Computed values

trigonal ordered Hg0.5Mg0.5S0.75Se0.25 (P3m1) / PET-OMat-S (machine-learned potential) / volume per atom: 26 Å³ per atom
orthorhombic VSnS4 (Cmmm), at 3 GPa / DFT-PBEsol / volume per atom: 20 Å³ per atom
trigonal ordered Zn0.5Hg0.5Se0.5Te0.5 (P3m1) / Stillinger-Weber (force field) / volume per atom: 28 Å³ per atom
cubic GaSb (Fm-3m) / RPBE / volume per atom: 26 Å³ per atom
trigonal ordered Ga0.25Al0.75N (P3m1) / SevenNet-0 (machine-learned potential) / volume per atom: 11 Å³ per atom
monoclinic ordered ZnS0.1Se0.8Te0.1 (Cm), -1% equibiaxial strain in (001) / PET-MAD-S 1.6 (machine-learned potential) / volume per atom: 23 Å³ per atom
orthorhombic ordered W0.5Mo0.5 (Imma) / DFT-PBE / volume per atom: 16 Å³ per atom
hexagonal LiAgB2 (P-6m2), at 6 GPa / DFT-PBE / volume per atom: 11 Å³ per atom
rhombohedral NaInF4 (R-3m) / PET-MAD-S 1.6 (machine-learned potential) / volume per atom: 13 Å³ per atom
cubic SrTiO3 (Pm-3m) / r2SCAN+D3(BJ) / volume per atom: 12 Å³ per atom; vs expt.: volume 11.91 Å³/atom (diffraction)
orthorhombic MnFePt2 (Pmmm) / DFT-PBEsol / volume per atom: 14 Å³ per atom
InGaPAs (Pmm2) / DFT-r2SCAN / volume per atom: 24 Å³ per atom
trigonal ordered W0.25Mo0.75SSe (P3m1), +2.4% equibiaxial strain in (0001) / GFN1-xTB (tight binding) (remark: doubtful: it relaxed to a cell whose proportions differ from the given one's by over 8%) / volume per atom: 19 Å³ per atom
rhombohedral La2MnAlO6 (R-3) / PET-OMat-S (machine-learned potential) / volume per atom: 12 Å³ per atom
cubic CoGe (F-43m) / DFT-PBEsol / volume per atom: 17 Å³ per atom
tetragonal TaP (I4_1md), -3% strain applied along the [100] axis / DFT-r2SCAN / volume per atom: 16 Å³ per atom
TaNb3C4 (P-6m2) / PET-OMAD-S (machine-learned potential) / volume per atom: 13 Å³ per atom
orthorhombic ZrSnO4 (Pmn2_1) / DFT-PBE / volume per atom: 13 Å³ per atom
chalcopyrite BeGeP2, -1.5% strain applied along the [001] axis / PET-OMat-S (machine-learned potential) / volume per atom: 18 Å³ per atom
tetragonal Ga2Te5 (I4/m) / DFT-PBEsol / volume per atom: 30 Å³ per atom
trigonal ZrNb4VN6 (P3m1), at 4 GPa / DFT-PBEsol / volume per atom: 10 Å³ per atom
tetragonal Ga5AlAs6 (P-4m2), at 6 GPa / GFN1-xTB (tight binding) / volume per atom: 22 Å³ per atom
orthorhombic MgZn6O7 (Imm2), +1% equibiaxial strain in (001) / PBE+D3(BJ) / volume per atom: 12 Å³ per atom
Pb2ZrTiO6 (I4mm) / PET-OMAD-S (machine-learned potential) (remark: doubtful: it relaxed to a cell whose proportions differ from the given one's by over 8%) / volume per atom: 13 Å³ per atom
rhombohedral ordered MgS0.6Te0.4 (R3m) / DFT-r2SCAN / volume per atom: 27 Å³ per atom
tetragonal Ca2RuNbO6 (P4/mmm), at 1.5 GPa / PET-OMat-S (machine-learned potential) / volume per atom: 12 Å³ per atom
InAlP2 (P3m1), P3m1 order with 33% unlike pairs / DFT-PBEsol / volume per atom: 23 Å³ per atom
Ti2TaAl3 (Pmmm), +3% biaxial strain in the (100) plane / DFT-PBEsol / volume per atom: 17 Å³ per atom
wurtzite ZnS (P6_3mc) / PW91 / volume per atom: 20 Å³ per atom; vs expt.: volume 19.81 Å³/atom (diffraction)
orthorhombic ordered In0.5Ga0.5Se0.5Te0.5 (Fmmm), +1.5% equibiaxial strain in (001) / DFT-r2SCAN / volume per atom: 29 Å³ per atom
monoclinic Cd2Zn4S3Te3 (Cm), +1% equibiaxial strain in (001) / DFT-r2SCAN / volume per atom: 26 Å³ per atom
monoclinic ordered Sc1.5Al0.5BN3 (Cm) / DFT-PBE / volume per atom: 13 Å³ per atom